Simulation summary

[DFT-r2SCAN] Li2BaY4Te6 (space group R3m): density = 5.49 g/cm³, energy above competing phases = 43 meV/atom, cohesive energy = 4.23 eV/atom, states at Fermi level = 0.37 per eV per atom
[r2SCAN+rVV10, harmonic] HgCdBr4 (space group R-3m): lowest optical phonon at Γ (negative if imaginary) by r2SCAN = 18 cm⁻¹, highest phonon at Γ without the LO shift by r2SCAN = 174 cm⁻¹, lowest phonon among the waves that double the cell (negative if imaginary) by r2SCAN = 12 cm⁻¹, most imaginary phonon (negative, or 0 if there is none) by r2SCAN = 0 cm⁻¹, top of the phonon spectrum by r2SCAN = 181 cm⁻¹, mean phonon frequency by r2SCAN = 94 cm⁻¹
[DFT-HSE06] MgCd2V2O8 (space group P2_1/c): calculated band gap = 4.3 eV
[DFT-r2SCAN] Au4Cd3Zn (space group Im-3m): root-mean-square Fermi velocity = 14.89 10⁵ m/s, plasma frequency along a = 8.75 eV, plasma frequency along b = 8.75 eV, plasma frequency along c = 8.75 eV
[DFT-HSE06] CuSi2N3 (space group Cmc2_1): calculated least direct gap = 3.82 eV
[DFT-r2SCAN] MnZn3 (space group P6_3/mmc): volume = 14 Å³/atom; vs lab value: MnZn3 (Pm-3m): volume = 14.38 Å³/atom (diffraction)
[r2SCAN+rVV10] LiGa3SnP4 (space group R3m), (0001) surface (remark: may be polar): surface energy = 0.6 J/m2
[DFT-r2SCAN] zirconium monogermanide (space group Cmcm): formation energy = -0.9 eV/atom
[r2SCAN+U] corundum-type Co4Nb2O9: density = 5.73 g/cm³, energy above competing phases = 1 meV/atom
[DFT-r2SCAN] Tc9Ni (space group P2_1/m): net magnetic moment = 0.0 μB/atom
[r2SCAN+U] Cs2NiInO4 (space group Cmc2_1): volume = 21 Å³/atom
[r2SCAN+rVV10] Hf2B3 (space group Cmcm): density = 11.74 g/cm³, energy above competing phases = 6 meV/atom, cohesive energy = 7.44 eV/atom, states at Fermi level = 0.23 per eV per atom
[G0W0@r2SCAN] K2HfReO6 (space group Fm-3m), start: r²SCAN: quasiparticle weight Z at the Fermi level by G0W0 from r2SCAN = 0.57, narrowing of the bands at the Fermi level by G0W0 from r2SCAN = 14 %, occupied bandwidth by G0W0 from r2SCAN = 0.48 eV
[r2SCAN+rVV10] CuAu-ordered InAlAs2: net magnetic moment = 0.0 μB/atom
[DFT-HSE06] PaBO4 (space group I4_1/amd), temperature: 300: lattice thermal conductivity along c at 300 K by the Boltzmann equation in HSE06 = 14.48 W/(m K)
[Boltzmann equation in r2SCAN] CrRh3O6 (space group R-3) (remark: without scattering by spins): ratio of the best direction's lattice thermal conductivity to the worst's at 300 K by the Boltzmann equation in r2SCAN = 1.04, lattice thermal conductivity in its worst direction at 300 K by the Boltzmann equation in r2SCAN = 44.79 W/(m K), mean lattice thermal conductivity in r2SCAN at 300 K = 46.1 W/(m K)
[DFT-r2SCAN] CaRe2Ge2 (space group I4/mmm): net magnetic moment = 0.0 μB/atom
[full matrix elements in PBEsol, on HSE06's bands] boron nitride (space group P6_3/mmc), carriers: holes: hole mobility from full matrix elements = 110 cm²/(V s)
[DFT-r2SCAN] V2ReMn (space group Fm-3m): net magnetic moment = 0.0 μB/atom
[r2SCAN+U+rVV10] Rb2Ni3O7 (space group P-1): formation energy = -1.0 eV/atom
[DFT-r2SCAN] CuZnSe2 (space group P-4m2): volume = 21 Å³/atom
[DFT-r2SCAN] cinnabar-type mercury selenide, carriers: holes, per-atom: 0.05: superconducting temperature with 0.05 holes per atom in r2SCAN = 0.0 K, superconducting temperature by anisotropic theory with 0.05 holes per atom in r2SCAN = 0.0 K, electron-phonon coupling λ with 0.05 holes per atom in r2SCAN = 0.20, logarithmic mean energy of the phonons that couple with 0.05 holes per atom in r2SCAN = 5.9 meV
[Boltzmann equation in PET-OMat, on a structure that the potential relaxed and DFT didn't, with Cu's mass set to 197] CuVO2 (space group R-3m), temperature: 300, mass of: Cu, mass: 197.0: mean lattice thermal conductivity at 300 K by the Boltzmann equation in a learned potential, with one element's mass changed = 16.81 W/(m K), lattice thermal conductivity in its best direction at 300 K by the Boltzmann equation in a learned potential, with one element's mass changed = 20.93 W/(m K), lattice thermal conductivity in its worst direction at 300 K by the Boltzmann equation in a learned potential, with one element's mass changed = 14.75 W/(m K), ratio of the best direction's lattice thermal conductivity to the worst's at 300 K by the Boltzmann equation in a learned potential, with one element's mass changed = 1.42, mean lattice thermal conductivity with one isotope of each element at 300 K by the Boltzmann equation in a learned potential, with one element's mass changed = 17.25 W/(m K), mean width of the phonons, as a share of their frequency, at 300 K by the Boltzmann equation in a learned potential, with one element's mass changed = 5.06 %
[Eliashberg theory (on r2SCAN's linear response, with PBEsol's spin-orbit correction)] Nb8InSb (space group P4/mmm), spin-orbit: if heavy: coherence length without defects in r2SCAN, with any correction for spin-orbit coupling = 40 nm, spread of the superconducting gap over the Fermi surface in r2SCAN, with any correction for spin-orbit coupling = 57 %, product of λ and the phonons' mean square energy in r2SCAN, with any correction for spin-orbit coupling = 239 meV²